{"formula": "GeSb2Te4", "case": "2D form, +4% uniaxial strain along a shortest lattice vector, other dimensions held", "xc": "hybrid DFT (HSE06)", "remark": "doubtful: the step to a band edge, which was taken from another method's bands, may not hold here", "calculated bandgap [eV]": 0.28}
{"formula": "HfO4Sn", "sg": "Cmmm", "xc": "DFT (PBEsol)", "average electron effective mass [m_e]": 0.33}
{"formula": "Ba3P", "sg": "P63/mcm", "case": "at 4 GPa", "xc": "DFT (PBEsol)", "remark": "without LO-TO splitting", "maximum zone-center phonon frequency (no LO-TO splitting) [cm⁻¹]": 270}
{"formula": "BaO3Ti", "sg": "P63/mmc", "lab value": "BaO3Ti (R3m): volume 12.83 Å³/atom (diffraction)", "xc": "DFT (PBE)", "V/N [Å³ per atom]": 15.0}